formula  symmetry  method  result  experiment
Os$_3$C$_4$O$_4$Br$_8$  P1  r2SCAN+rVV10  D$_{calc}$ 4.88 g/cm^3; cohesive energy E$_c$ 4.75 eV per atom  -
ZrO$_2$  Cmcm  DFT (PBE)  calculated lowest direct bandgap 4.41 eV  ZrO2 (monoclinic, P21/c): smallest direct gap = 5.3 eV (electron energy loss spectroscopy)
PrSbTe  Pnma  DFT (PBE)  heat of formation -1.16 eV per atom  -
Sr$_2$TiVO$_6$  I4/mmm  r2SCAN+U  net magnetization 0.00 μB/atom  -